Simulation summary

At the PET-OMat-S (machine-learned potential) level, Fe4As4Sb3P (space group Cm) shows an average volume per atom of 17 Å³ per atom.
According to DFT-r2SCAN, CoNi2Sn4 (space group C2/m) has an average volume per atom of 18 Å³ per atom.
According to DFT-r2SCAN, ErGeSn (space group No. 63) has an average volume per atom of 23 Å³ per atom.
At the PET-OMat-S (machine-learned potential) level, Hf₃N₄Se₂Ti (space group No. 8) shows an average volume per atom of 15 Å³ per atom.
At the WC level, AgCd2TlS4 (space group I-42m) shows an average volume per atom of 25 Å³ per atom.
According to DFT-r2SCAN, CaMg2Tl4Al2 (space group C2/m) has an average volume per atom of 25 Å³ per atom.
At the MACE-MPA-0 (machine-learned potential) level, BaS₃Sr₂ (space group No. 15) shows an average volume per atom of 30 Å³ per atom.
According to PET-OMAD-S (machine-learned potential), AsLaRu₂Si (space group No. 107) has an average volume per atom of 18 Å³ per atom.
According to BEEF-vdW, La2Si2O7 (space group C2/m) has an average volume per atom of 15 Å³ per atom. Experiment gives La2Si2O7 (P-1) a volume of 13.17 Å³/atom (diffraction).
At the DFT-r2SCAN level, Al₂AsGa₄N₃P₂ (space group No. 146) shows an average volume per atom of 16 Å³ per atom.
At the PET-OMat-S (machine-learned potential) level, PtY₂ (space group No. 62) shows an average volume per atom of 25 Å³ per atom.
According to HSE06+D3, C₃N₂H₄I (space group No. 12) has an average volume per atom of 13 Å³ per atom.
At the DFT-PBEsol level, Cu3Ta2O8 (space group P-1) (remark: not the ground state) shows an average volume per atom of 11 Å³ per atom.
According to rVV10, Nb₂PtS₄Se₂ (space group No. 12) has an average volume per atom of 21 Å³ per atom.
According to DFT-HSE06, ScSeS (space group P-1) has an average volume per atom of 21 Å³ per atom.
According to MACE-MPA-0 (machine-learned potential), O₆PbSnTi₂ (space group No. 107) has an average volume per atom of 15 Å³ per atom.